HfZr4N5 (space group C2/m), +1.5% shear strain between [010] and [100]; PBE; theoretical band gap 0.00 eV
low cristobalite (silica), uniaxially strained by -2% along [110]; PBE; lowest optical phonon at the zone centre (negative if imaginary) 35.39 cm⁻¹; mean electronic relative permittivity 2.245; long-wavelength refractive index (mean over directions) 1.498 [observed: unstrained SiO2 (P41212): electronic permittivity = 2.2 (along c); unstrained SiO2 (low-cristobalite, P41212): refractive index = 1.487 (at 589 nm, 298 K, synthetic, mean index, white light, immersion)]
Al₄P₂AsSb (space group P4̄2m), uniaxially strained by -2.4% along [110]; PBE+D3; volume 23.3 Å³ per atom
MgCd2ZnO4 (space group Pm); MACE-MPA-0 (machine-learned potential); lowest optical phonon at the zone centre (negative if imaginary) 57.75 cm⁻¹
FeMnGe₄ (space group I422); PBE; net moment 0.41 μB per atom
cassiterite (tin dioxide), relaxed from the Pnnm structure; PBE; volume 12.6 Å³ per atom [observed: volume = 11.92 Å³/atom (diffraction)]
La2ScAlO6 (space group P4/mmm), at 1.5 GPa; MACE-MPA-0 (machine-learned potential); volume 12.2 Å³ per atom
Ti₂CN (space group R3̄m), uniaxially strained by +1.6% along [0001]; PBEsol; mean transverse strain -0.356 %
Ga₂NP (space group P3m1), (0001) biaxial strain, ε = -1.5%; PBE; strain normal to the (0001) plane 0.694 %
MgPbS₂ (space group R3̄m); LDA; hole mass (harmonic mean over directions) 0.304 m_e
LuPt4P2 (space group P42/mnm); LDA; density of states within about 0.4 eV of the Fermi level 0.337 states/eV per atom
GeVN₂ (space group R3̄m); PBEsol; volume 9.8 Å³ per atom
Re₂Na₂AsP (space group P4mm), (001) biaxial strain, ε = -1.5%; PBE; volume 18.5 Å³ per atom
Sn₃GePb₃ (space group Cm); r2SCAN; energy of formation 0.13 eV per atom
AlGaInN₃ (space group P3m1); PBEsol (remark: doubtful); hole mass (harmonic mean over directions) 0.388 m_e
Sn₂Cu₃Ag₃ (space group Pmm2), (001) biaxial strain, ε = +1.5%; PBEsol; volume 16.3 Å³ per atom